First-principles data

According to optB86b-vdW, In6GaP7 [R3m] has a calculated smallest direct gap of 0.461 eV.
At the HSE06 level, a sheet of InScSe3 shows a calculated smallest direct gap of 1.495 eV.
According to PBE0@PBE, ordered InP0.6As0.4 [Cm] (+2.4% uniaxial deformation along [010]) (remark: doubtful: a single step from semilocal orbitals may not be sound here) has a calculated smallest direct gap of 0.982 eV. Experiment gives InP0.6As0.4 (alloy, F-43m) a band gap of 0.93 eV (film, 4 K, photoluminescence).
According to GW (G₀W₀@PBE), Al2Ga2SbAs3 [Fmm2] (4 GPa) has a calculated smallest direct gap of 1.481 eV.
According to PBE, a sheet of GeSb2Te4 (in-plane strain: +2%, biaxial) (remark: doubtful: the gap is so narrow that the bands may be crossed or inverted) has a calculated smallest direct gap of 0.412 eV.
At the GW (G₀W₀@PBE) level, cubic TaNaO3 [Pm-3m] ((001) biaxial strain, ε = +1%) shows a calculated smallest direct gap of 4.323 eV. Experimentally, unstrained TaNaO3 (orthorhombic, Pnma) has a band gap of 4.1 eV (direct).
At the PBE0@PBE level, BiNbLi2O6 [R-3] (+3% uniaxial deformation along [0001]) shows a calculated smallest direct gap of 3.663 eV.
According to HSEsol, ScBiO3 [R3c] (using the BiFeO3 cell parameters) has a calculated smallest direct gap of 4.056 eV.
According to HSE06@PBE, ordered Ge0.5Si0.5O2 [Cmmm] has a calculated smallest direct gap of 5.047 eV.
At the r2SCAN level, Zr3SiO8 [P-43m] (using the Zr3TiO8 cell parameters) shows a calculated smallest direct gap of 4.267 eV.
At the GW (G₀W₀@PBE) level, B3 ZnO (3 GPa) shows a calculated smallest direct gap of 1.723 eV. Experiment gives ZnO (zinc blende, F-43m) at ambient pressure a band gap of 3.27 eV.
At the HSE03 level, Mg2CdZnO4 [P4/mmm] shows a calculated smallest direct gap of 3.744 eV.